Calculated properties

eta2-CuAl, +2.25% biaxial strain in the (001) plane by r2SCAN => mean atomic volume 14.1 Å3/atom; vs experimental value: unstrained CuAl (C2/m): volume 14.03 Å³/atom (diffraction)